Computed values

Within RS-DDH, AuIrS₂ (R3̄m) (ε_[0001] = +2%, uniaxial) is found to have a calculated E_gap of 1.57 eV.
Na₂SiS₃ (Cmc2₁) was studied in DFT (LDA), where its calculated E_gap equals 2.89 eV.
BaCaAuGa (R3m) (with the lattice vectors of BaCaIrGa) was studied in DFT-HSE06, where its calculated E_gap equals 0.00 eV.
Within DFT-r2SCAN, Pb5Se4Te (R-3m) (-2% biaxial strain in the (0001) plane) is found to have a calculated E_gap of 0.41 eV.
Within DFT-HSE06, ZrTaW2Ge2 (P4mm) is found to have a calculated E_gap of 0.00 eV.
Within DD-RSH-CAM, Mg₂CdZn₂S₅ (I4̄m2) (biaxially strained by +1.5% in the (001) plane) is found to have a calculated E_gap of 4.05 eV.
Rb₂CdF₂I₂ (I4/mmm) was studied in DFT-HSE06, where its calculated E_gap equals 3.76 eV.
MgZrIrIn (F-43m) (+3% biaxial strain in the (001) plane) was studied in r2SCANh, where its calculated E_gap equals 1.19 eV.
Within r2SCANh, rock-salt BaO (Fm-3m) is found to have a calculated E_gap of 3.10 eV. As measured, it has a band gap of 3.95 eV.
Within DFT-HSE06, YSH (P6₃/mmc) ((112̄0) in-plane biaxial strain of +2%, no out-of-plane cell relaxation) is found to have a calculated E_gap of 2.90 eV.
Within DFT-PBEsol, high-temperature tetragonal NbPO₅ (with the lattice vectors of NbAsO₅) is found to have a calculated E_gap of 3.08 eV.
Within DFT-HSE06, CrGeF6 (P-1) (on the lattice of CuGeF6) is found to have a calculated E_gap of 3.03 eV.
Within DD-r2SCANH, Ca₃Tl₃SeS₂Cl₃ (Cm) (ε_[100] = -2%, uniaxial) is found to have a calculated E_gap of 3.93 eV.
Ba2N2Br (C2/c) was studied in DFT-HSE06, where its calculated E_gap equals 0.00 eV.
Within DFT-HSE06, YAsS₂ (Cm) is found to have a calculated E_gap of 1.76 eV.
Within DFT-r2SCAN, Lu₄S (R3̄m) (with the lattice vectors of Sc₄S) is found to have a calculated E_gap of 0.00 eV.
Within DFT-HSE06, YAlO₃ (Pnma) (ε_[100] = +1.2%, uniaxial) is found to have a calculated E_gap of 7.36 eV.
Within DFT-HSE06, cubic antiperovskite Ca₃AuN (ε_[001] = +2.4%, uniaxial) is found to have a calculated E_gap of 0.00 eV.
Within HSE12, Zr₆PtIn (Pm3̄) is found to have a calculated E_gap of 0.00 eV.
Within DFT-HSE06, In₃P₂As (Pmn2₁) is found to have a calculated E_gap of 0.98 eV.
Within B1WC, Ba₂AlBiO₆ (Fm3̄m) is found to have a calculated E_gap of 1.38 eV.
Cd₅MgS₄Te₂ (P3m1) was studied in M06-SX, where its calculated E_gap equals 0.80 eV.
Within GLLB-SC, wurtzite AlAs (P63mc) (-1.2% uniaxial strain along [0001]) is found to have a calculated E_gap of 2.92 eV. Measurements on unstrained AlAs (F-43m) find a band gap of 2.16 eV (approximate).
MgLu2Zn (P4/mmm) was studied in DFT-HSE06, where its calculated E_gap equals 0.00 eV.